With AM05, we obtain for Cs2SrV4O12 (cesium strontium vanadium oxide) [P4/mmm, No. 123] (under uniaxial strain of -3% in the [001] direction) an effective mass of electrons of 2.23 m_0.
When Mo4AlS8 (F-43m) is measured, the volume is 17.65 Å³/atom (diffraction). Calculations on lacunar spinel Mo4AlS8 [F-43m, No. 216] with PBEsol yield a mean atomic volume of 17.4 Å3/atom.
Calculations on Pt2Co2SiGe3 [Pm] with MACE-MPA-0 (machine-learned potential) yield an E_form of -0.40 eV atom⁻¹.
Calculations on ordered GaSe0.75S0.25 [P3m1, No. 156] with PET-MAD-S 1.6+D3(BJ) (machine-learned potential) yield an E_form of -0.72 eV atom⁻¹.
Calculations on intermetallic MnFe2Ni2 [P4/mmm, No. 123] (under uniaxial strain of -2.25% in the [001] direction, other dimensions fixed) with PBE (remark: doubtful) yield a net magnetic moment μ of 1.14 μB per atom.
Calculations on VTi3Si4 (vanadium titanium silicide) [Pmmm, No. 47] (under biaxial strain of +1% in the (001) plane) with PBEsol yield an electronic density of states near the Fermi level (within about 0.2 eV) of 0.645 states/eV per atom, a strain energy Es of 1.793 meV per atom and an average of the two in-plane principal stresses (tension taken as positive) of 1.808 GPa.
Calculations on K2PdC2 (potassium palladium carbide) [P-3m1, No. 164] (under uniaxial strain of +1.2% in the [0001] direction) with PBE yield a strain energy Es of 2.231 meV per atom and an applied uniaxial stress (σ > 0 for tension) of 2.741 GPa.
With rev-vdW-DF2, we obtain for intermetallic Fe7Ru [P-6m2, No. 187] (pressurized to 16 GPa) a mean atomic volume of 10.0 Å3/atom.